Simulation summary

According to PBE0@PBE, InAl3O6 [R3] has a calculated direct gap Eg,dir of 6.296 eV. At the r2SCAN+rVV10 level, Ta3CB2 [Amm2] shows a calculated band gap of 0.0 eV. According to GGA-PBE, orthorhombic Ag₅NiSn₂ [Pmm2] has a crystal density of 9.482 g/cm^3, an average distance from each atom to its closest neighbor of 2.854 Å, a lattice constant a of 4.705 Å, a b of 5.900 Å, a lattice constant c of 5.270 Å and a mean Ni-site bond distance (CN = 12) of 2.936 Å. According to GGA-PBEsol, tetragonal NaLaTi₂O₆ [P4/mmm] (on the lattice of NaLaHf2O6) has an average distance from each atom to its closest neighbor of 2.198 Å and a mean Ti-site bond distance (CN = 6) of 2.050 Å. According to GGA-PBEsol, orthorhombic Mn₂Fe₃Co₃ [Pmm2] (remark: doubtful) has a formation energy of 0.0 eV per atom. According to PET-OMat-S (machine-learned potential), rhombohedral ZnTe [R3m] has a bulk modulus of 41 GPa. As measured, ZnTe (F-43m) has a bulk modulus of 51 GPa. According to PET-OMat-S (machine-learned potential), tetragonal MoTiN₂ [P4/mmm] has an elastic constant C44 of 40.75 GPa, a ν_VRH of 0.364, an isotropic aggregate VP of 7.353 km/s, a transverse wave speed cT in a polycrystalline solid of 3.395 km/s and a θD from elastic constants of 531.1 K. At the r²SCAN level, CsCdAs3O6 [R3] (remark: doubtful) shows a harmonic mean of the directional hole effective masses of 1.087 mₑ. At the LDA level, monoclinic HfNb₂TiO₈ [Pm] shows an electronic density of states near the Fermi level (within about 0.4 eV) of 0.443 states/eV per atom. At the GGA-PBE level, trigonal Li₂Sr₂Mg₂O₅ [P3̄m1] shows an εs of 16. At the vdW-DF-C09 level, tetragonal Fe₇CoPdNi₅ [P4mm] (-1.5% biaxial strain in the (001) plane) shows an electronic density of states near the Fermi level (within about 0.4 eV) of 0.948 states/eV per atom, an electron spin polarization in an energy window around EF of -17.84 % and a max. atomic spin moment ms of 2.582 Bohr magnetons. At the GGA-PBE level, rhombohedral La₄Y₂O₉ [R3] (+0.5% biaxial strain in the (0001) plane) shows an electron band mass of 1.14 mₑ.